Calculated properties

We ran PBEsol on monoclinic hafnium oxide (P2_1/c) and found that its lattice parameter a is 5.099 Å, its lattice parameter b is 5.174 Å and its c is 5.265 Å. Measurements on it find a = 5.116, b = 5.172, c = 5.295 Å (on the paper's own axes).

When GaScAl2O6 (R3) is calculated with SCAN (remark: doubtful: it includes the strain energy of another functional's geometry), the excess enthalpy over a mechanical mixture of R3 GaAl3O6 and R3 GaSc3O6 is 26.54 meV per atom.